r2SCAN+rVV10 predicts that PtSeS (Pnma) has a formation energy of -0.4 eV per atom.

DFT (r2SCAN) predicts that CsCoFeO4 (I-4) has a formation energy of -1.5 eV per atom.

r2SCAN+rVV10 gives K3La3Te2S4 (P-3m1) a density of 4.02 g/cm³, an energy above competing phases of 28 meV/atom and a cohesive energy of 4.75 eV/atom.

DFT (PBE) gives the rubidium osmium oxide Rb2OsO5 (I4mm) a volume of 22 Å³ per atom.

DFT (r2SCAN) gives the sodium beryllium oxide Na6BeO4 (P6_3mc) a formation energy of -1.7 eV per atom.

HSE06+D3 predicts that VMoO5 (vanadyl molybdate) (P4/n) has a computed least direct gap of 3.25 eV and a density of 4.13 g/cm³. Experimentally, VMoO5 (P4/n) has a band gap of 1.6 eV (photoacoustic spectroscopy).

r2SCANh gives tetragonal barium yttrium tantalate a computed band gap of 4.9 eV. Measurements on Ba2YTaO6 (Fm-3m) find a band gap of 4.6 eV (powder, diffuse reflectance).

r2SCAN+U gives the lithium cobalt aluminum fluoride LiCoAlF6 (P312) a density of 3.81 g/cm³ and an energy above competing phases of 7 meV/atom.

r2SCAN+U predicts that the strontium nickel tantalum oxide Sr2NiTaO6 (I4/m) (remark: the magnetic order is undecided) has a magnetic moment of 0.0 μB per atom.

DFT (r2SCAN) predicts that P4SeS5 (C222_1) has a density of 2.02 g/cm³, an energy above competing phases of 60 meV/atom and a cohesive energy of 3.23 eV/atom.

hybrid DFT (HSE06) gives the lithium magnesium aluminum fluoride LiMgAlF6 (P4_2nm) a volume of 10 Å³ per atom.

hybrid DFT (HSE06) gives Sn3Br2Cl4 (Amm2) a computed least direct gap of 3.47 eV and a computed band gap with spin-orbit coupling of 3.29 eV.